{"formula": "rhombohedral RbPt2Se3 (rubidium platinum selenide)", "sg": "R-3m", "xc": "HSE06", "conduction-band effective mass [m₀]": 0.38}
{"formula": "hexagonal intermetallic ScTiIr(10-10)", "sg": "P-62m", "case": "9.4 Å thick", "xc": "PBEsol", "work function φ [eV]": 3.46}
{"formula": "rhombohedral Pt2Te3 (platinum telluride)", "sg": "R-3c", "case": "neutral v_Te, 30-atom simulation cell", "xc": "r2SCAN", "DOS within ~0.4 eV of E_F [states/eV per atom]": 0.478}
{"formula": "Sn2PtS6 (tin platinum sulfide)", "case": "neutral v_Sn in a sheet, 27-atom simulation cell", "xc": "PBEsol", "valence band maximum below the vacuum level [eV]": 5.52}
{"formula": "monoclinic intermetallic MnAu2Ag6(0 0 1)", "sg": "C2/m", "case": "6.0 Å thick", "xc": "EV93", "work function φ [eV]": 3.76}
{"formula": "RbTiSe2 (rubidium titanium selenide)", "case": "(001) film, film thickness ~8 Å, plane indexed on the ordered lattice", "xc": "PBEsol+DMFT", "maximum dynamically screened moment of a d shell in the paramagnetic state [Bohr magnetons]": 1.047, "largest unscreened (instantaneous) d-shell local moment [Bohr magnetons]": 1.681}
{"formula": "monoclinic Ba2BiTaO6", "case": "Li_Bi, 1 out of 4", "xc": "HISS", "remark": "doubtful", "computed largest spacing between adjacent energy levels near the Fermi level [eV]": 1.922, "measured": "Ba2BiTaO6 (R-3): band gap = 3.2 eV (film, 40 nm, optical absorption)"}
{"formula": "monoclinic ordered Mg0.375Cd0.625S0.75Se0.25", "sg": "Cm", "case": "neutral v_S (site 6 of 6), 32-atom simulation cell", "xc": "HSEsol", "computed largest spacing between adjacent energy levels near the Fermi level [eV]": 2.038, "computed gap between the highest occupied and lowest unoccupied levels [eV]": 2.038}
{"formula": "hexagonal intermetallic LaCu2Ga3", "sg": "P6/mmm", "case": "neutral v_Cu, 36 atoms per supercell, pure elements as reference", "xc": "PET-MAD-S 1.6 (machine-learned potential)", "E_form [eV]": 0.24}
{"formula": "orthorhombic intermetallic TaWMo2", "sg": "Imm2", "xc": "SevenNet-l3i5 (machine-learned potential)", "volume per atom [Å^3/atom]": 16.4}
{"formula": "orthorhombic CdAs2 (cadmium arsenide)", "sg": "Pna2_1", "case": "(1 1 0) surface plane, 9.9 Å thick", "xc": "HISS", "computed lowest direct band-gap energy E_dir [eV]": 1.832}
{"formula": "tetragonal intermetallic Y2IrIn(1 1 0)", "sg": "P4/mmm", "case": "4.9 Å thick", "xc": "r2SCAN+SOC", "remark": "doubtful: it includes the strain energy of another functional's geometry", "surface formation energy [J m-2]": 1.00}